At the PET-OMAD-S+D3(BJ) (machine-learned potential) level, Au2GaAlO4 (P-6m2) shows an arithmetic mean of the Voigt and Reuss shear moduli of 72.02 GPa, a Hill-averaged Young's modulus of 191.3 GPa, a c11 of 290.4 GPa, a c12 of 101.2 GPa, a c13 of 110.7 GPa and a c33 of 488.1 GPa. According to RPA@r2SCAN, TaPt2S2Se4 (P3m1) has an E_f of -0.59 eV/atom. At the HSE06 level, Cd2SSe (Cm) shows a mean separation ⟨d⟩ between cadmium and its 4 closest neighbors of 2.606 angstrom. According to r²SCAN, Be4Se3O (P-43m) has a conduction-band effective mass of 0.39 m₀. At the rSCAN level, CsRbSiH6 (F-43m) shows a m_h* (harmonic average over directions) of 1.831 m₀. According to PBEsol, kotulskite (PdTe) (-2.4% biaxial strain in the (10-10) plane) has a cell volume per atom of 20.7 Å³ per atom. In experiments on unstrained PdTe (P63/mmc), the volume is 21.17 Å³/atom (diffraction). At the r²SCAN level, Ba2V3O9 (P21) (+0.75% uniaxial strain along [001]) shows a cell volume per atom of 15.0 Å³ per atom. When unstrained Ba2V3O9 (P21) is measured, the volume is 14.70 Å³/atom (diffraction). At the HSE12 level, rock-salt PbSe (Fm-3m) (-1.2% biaxial strain in the (110) plane) shows a computed E_g (direct) of 0.856 eV, an energy relative to the unstrained structure of 2.674 meV/atom and an average in-plane stress (σ_xx + σ_yy)/2 (tensile > 0) of -1.242 GPa. In experiments on unstrained PbSe (rocksalt, Fm-3m), the smallest direct gap is 0.29 eV (300 K, direct). According to PBEsol, NiCu3In2 (P-3m1) (+2.4% biaxial strain in the (10-10) plane, other dimensions held) has an electronic density of states near the Fermi level (within about 0.2 eV) of 0.313 states/eV per atom, an energy relative to the unstrained structure of 13.74 meV/atom and an average in-plane stress (σ_xx + σ_yy)/2 (tensile > 0) of 6.152 GPa. According to rVV10, In2S2BrI (Pmm2) has an incompressibility of 25 GPa. According to HSE06, YSH (P63/mmc) has a computed energy band gap of 2.90 eV. According to r2SCAN+D3(BJ)-ATM, CaZnCl4 (I41/a) (remark: doubtful) has a m_h* (harmonic average over directions) of 1.653 m₀. According to HSE06, TaZr2Mn (Immm) (on the lattice of TaNb2Mn) (remark: without LO-TO splitting) has a highest Γ-point phonon frequency of 311 1/cm. At the HSE06 level, CsCuC2 (P42/mmc) shows a computed E_g (direct) of 2.963 eV. At the PET-OMat-S+D3(BJ) (machine-learned potential) level, Al2SbAs (P-4m2) shows an AlAs–AlSb mixing energy (F-43m endmembers as reference) of 29.21 meV/atom. According to TASK, Na2LiSb (F-43m) has a m_h* (harmonic average over directions) of 0.417 m₀. According to LDA, Ti3RuCN (Imm2) (remark: doubtful: it includes the strain energy of another functional's geometry) has an E_f of -0.88 eV/atom. At the PBEsol level, Zr2Co3Al (R-3m) shows a minimum optical phonon frequency ω_min at the Γ point (imaginary modes negative) of 88.56 1/cm. At the HSEsol level, Bi2Te3-type In2Te3 shows a computed energy band gap of 0.00 eV. Experiment gives In2Te3 (α, F-43m) a band gap of 1.1 eV (298 K). According to LDA, Ta2Zr2GeSi (P4mm) has an electronic density of states near the Fermi level (within about 0.2 eV) of 0.670 states/eV per atom. According to r²SCAN, ScTiZn (P4/nmm) has a resistivity ρ at 300 K of 54.2 μΩ cm. According to HSE06, LiAgIn2S4 (I-4) has a computed E_g (direct) of 2.373 eV. At the HSE06 level, In2Ga2AsSbP2 (Pm) (at 1 GPa) shows a cell parameter a of 6.784 angstrom, a b-axis lattice constant of 4.149 angstrom, a c of 7.182 angstrom, a calculated density of 5.156 g/cm3, an average nearest-neighbor distance of 2.454 angstrom and a smallest first-neighbour distance of gallium of 2.344 angstrom. According to DD-PBE0, TeS2 (R-3m) has a computed energy band gap of 0.65 eV.